HfZr2Rh4As4 (Pm) by r2SCAN -> volume per atom 17.4 Å³ per atom
Rb5NbS4F2 (Amm2) by r2SCAN+rVV10 -> volume per atom 31.4 Å³ per atom
Cu3WSe4 (P-43m) by r2SCAN -> volume per atom 22.3 Å³ per atom
Sc2Ir5GeSi2 (P4/mbm) by r2SCAN -> volume per atom 15.1 Å³ per atom
NaLiTcF6 (P-31c) by r2SCAN -> volume per atom 12.6 Å³ per atom
Hf6IrTe2 (P-62m) by r2SCAN -> volume per atom 21.0 Å³ per atom
SrMg3Pt (P21/m) by r2SCAN -> volume per atom 24.7 Å³ per atom
Ru3Ga2Ge (Cmmm) by r2SCAN -> volume per atom 13.5 Å³ per atom
NaBaUO4 (I4mm) by r2SCAN+U -> volume per atom 17.7 Å³ per atom
PbMn3(BO3)4 (R32) by r2SCAN+U -> volume per atom 10.2 Å³ per atom
Cs2PdCdH6 (Fm-3m) by r2SCAN -> volume per atom 18.3 Å³ per atom
AlSAt (Pca2_1) by r2SCAN+rVV10 -> volume per atom 31.9 Å³ per atom
Ca3Pd3Tl2Pb (Amm2) by r2SCAN -> volume per atom 23.2 Å³ per atom
CsNa2CuO2 (I4/mmm) by r2SCAN -> volume per atom 17.6 Å³ per atom
C36H26Cl2N2O8 (P-1) by r2SCAN+rVV10 -> volume per atom 9.8 Å³ per atom
SrI2-type EuI2 by r2SCAN+rVV10 -> volume per atom 39.6 Å³ per atom [measured: EuI2 (Pnma): volume 41.82 Å³/atom (293 K, diffraction)]